Task: estimate the HISS result for orthorhombic Sc2TiSe4 in Cmmm.
Answer: calculated band gap 0.0 eV

Task: estimate the LDA result for cubic GeO in P2_13.
Answer: calculated band gap 2.6 eV

Q: What does r2SCAN+rVV10 give for orthorhombic SnO2 in Pbca (biaxially strained by +0.5% in the (001) plane)?
A: The calculated band gap is 1.6 eV.
Experiment gives SnO2 (P42/mnm) a band gap of 3.5 eV (n-type electrode).

Q: What does HSE06 give for rhombohedral GaB4As3Sb2 in R3m?
A: The calculated band gap is 0.0 eV.

Task: estimate the PBEsol result for orthorhombic ordered La3Zn1.5Cd0.5 in Amm2.
Answer: calculated band gap 0.0 eV

Q: What does r2SCANh give for orthorhombic Ag2SnTe3 in Cmc2_1?
A: The calculated band gap is 0.7 eV.
Experimentally, Ag2SnTe3 (phase not stated) has a band gap of 0.08 eV (electrical).

Task: estimate the HSE06 result for defect chalcopyrite ZnGa2Se4.
Answer: calculated band gap 2.5 eV
In the lab, it shows a band gap of 2.2 eV (defect chalcopyrite, 298 K, approximate).

Task: estimate the PBEsol+SOC result for monoclinic Ag4In in C2/m.
Answer: calculated band gap 0.0 eV

Task: estimate the AM05 result for ZrRh2Ga in Immm.
Answer: calculated band gap 0.0 eV

Q: What does RS-DDH give for rock-salt AgCl in Fm-3m (+0.8% uniaxial strain along [111])?
A: The calculated band gap is 2.9 eV.
Measurements on unstrained AgCl (Fm-3m) find a band gap of 3.0 eV.

Task: estimate the PBEsol+SOC result for SnGe in P63mc (+1% uniaxial strain along [0001]).
Answer: calculated band gap 0.0 eV

Task: estimate the r2SCAN result for alpha-V2O5.
Answer: calculated band gap 2.2 eV
When V2O5 (Pmmn) is measured, the band gap is 2.24 eV (orthorhombic, semiconducting state, below transition temperature).

Task: estimate the N12-SX result for tetragonal ZrSi3C4 in P-4m2.
Answer: calculated band gap 1.2 eV

Q: What does PBEsol0+SOC give for double perovskite Ba2ScTaO6?
A: The calculated band gap is 5.3 eV.
Experimentally, it has a band gap of 4.66 eV (powder, diffuse reflectance).

Q: What does HSE12s give for Pb5C2Ge3 in R3m (at 4 GPa)?
A: The calculated band gap is 0.0 eV.

Q: What does r2SCAN+rVV10 give for rock-salt PbTe in Fm-3m (+2.4% uniaxial strain along [111])?
A: The calculated band gap is 0.8 eV.
When unstrained PbTe (Fm-3m) is measured, the band gap is 0.31 eV (direct).